Calculated properties

| formula | space group | case | theory | remark | result | experimental value |
|---|---|---|---|---|---|---|
| LuH3O3 | P63, #173 | -3% biaxial strain in the (11-20) plane | DFT-PBE | - | average electron effective mass 0.47 mₑ | - |
| tetragonal cesium superoxide | - | - | DFT-PBE | - | volume 24 Å³ per atom | volume = 24.55 Å³/atom (diffraction) |
| In3Pb2 | C2/m, #12 | - | DFT-PBE | - | near-Fermi-level density of states (DOS, window half-width ≈ 0.2 eV) 0.491 states/eV per atom | - |
| In6P5As | P3m1, #156 | - | GFN1-xTB (tight binding) | - | volume 27 Å³ per atom | - |
| zinc blende gallium phosphide | - | +2.4% biaxial strain in the (001) plane | DFT-PBE | doubtful | mean clamped-ion dielectric constant 11.02; zero-frequency electronic refractive index (directional average) 3.320 | unstrained GaP (cubic, F-43m): electronic permittivity = 9.11; unstrained GaP (sphalerite, F-43m): refractive index = 3.37 |
| L10 PtZn | - | +2% biaxial strain in the (001) plane | DFT-PBE | - | lowest zone-centre optic mode frequency (negative when imaginary) 152.8 1/cm | - |
| PbSiC2 | R3m, #160 | - | DFT-PBE | - | calculated band gap 0.5 eV | - |
| Na2PdAs2 | Cmcm, #63 | - | DFT-PBEsol | - | lowest zone-centre optic mode frequency (negative when imaginary) 39.00 1/cm | - |
| Sr2PbNbO6 | Fm-3m, #225 | - | DFT-r2SCAN | - | volume 15 Å³ per atom | - |
| sodium iodide | Fm-3m, #225 | -0.5% biaxial strain in the (111) plane | TPSS | - | average electron effective mass 0.28 mₑ | - |
| ReMoO6 | Cmmm, #65 | - | DFT-PBE | - | volume 15 Å³ per atom | - |
| hcp copper | P63/mmc, #194 | at 9 GPa | EAM (force field) | - | volume 11 Å³ per atom | Cu (Fm-3m) at ambient pressure: volume = 11.60 Å³/atom (diffraction) |
| silver perrhenate scheelite | - | - | DFT-PBE | doubtful | mh* (harmonic average over directions) 3.424 mₑ | - |
| LiInOTe | Pmm2, #25 | - | DFT-r2SCAN | doubtful: it relaxed to a cell whose proportions differ from the given one's by over 8% | lowest zone-centre optic mode frequency (negative when imaginary) 58.95 1/cm | - |
| Mg6S2Se3Te | P3m1, #156 | - | DFT-r2SCAN | - | E_f -1.4 eV per atom | - |
| SnSi3 | R3m | +3% biaxial strain in the (0001) plane | GFN1-xTB (tight binding) | - | volume 25 Å³ per atom | - |